crystal  symmetry  theory  atomic volume [A^3/atom]  measured
β-HfB₂O₅  -  r2SCAN  8.5  -
zincblende zinc monoselenide  F4̄3m  HSE06  23.2  volume = 22.76 Å³/atom (diffraction)
YNiAl  P6̄2m  MACE-MPA-0 (a learned potential that was trained on PBE), at its own relaxed structure and not DFT's  18.4  -
hexagonal dipraseodymium trioxide  -  r²SCAN0  15.8  Pr2O3 (P321): volume = 15.40 Å³/atom (diffraction)
Eu₃Fe₅O₁₂ (EuIG)  Ia3̄d  BLYP  12.8  volume = 12.20 Å³/atom (diffraction)
low-temperature germanium disulphide  Fdd2  PET-MAD (a learned potential that was trained on r²SCAN), at its own relaxed structure and not DFT's  26.8  volume = 24.82 Å³/atom (diffraction)
CsTa₃O₆(SeO₃)₂  P3̄m1  revPBE  17.2  volume = 15.47 Å³/atom (293 K, diffraction)
ottemannite ditin trisulfide  Pnma  r²SCAN+D4  24.3  volume = 23.28 Å³/atom (diffraction)
H-phase Ti₂AlC  -  PBE+D3  13.5  -
KCu4AsS4  P21  r2SCAN  19.4  volume = 19.65 Å³/atom (293 K, diffraction)
zincblende boron antimonide  -  MS2  18.0  -
CoS₂ (cobalt disulphide)  Pa3̄  PBE  13.9  volume = 14.16 Å³/atom (295 K, diffraction)
Ag₃VO₄ (silver orthovanadate)  C2/c  PBE  15.3  volume = 14.58 Å³/atom (100 K, diffraction)
L12 HfRh₃  -  optB88-vdW  15.3  volume = 14.96 Å³/atom (diffraction)
NaV2O5  Pmmn  r²SCANh  12.1  volume = 12.25 Å³/atom (295 K, diffraction)
hcp elemental ruthenium  -  optB88-vdW  13.8  volume = 13.57 Å³/atom (diffraction)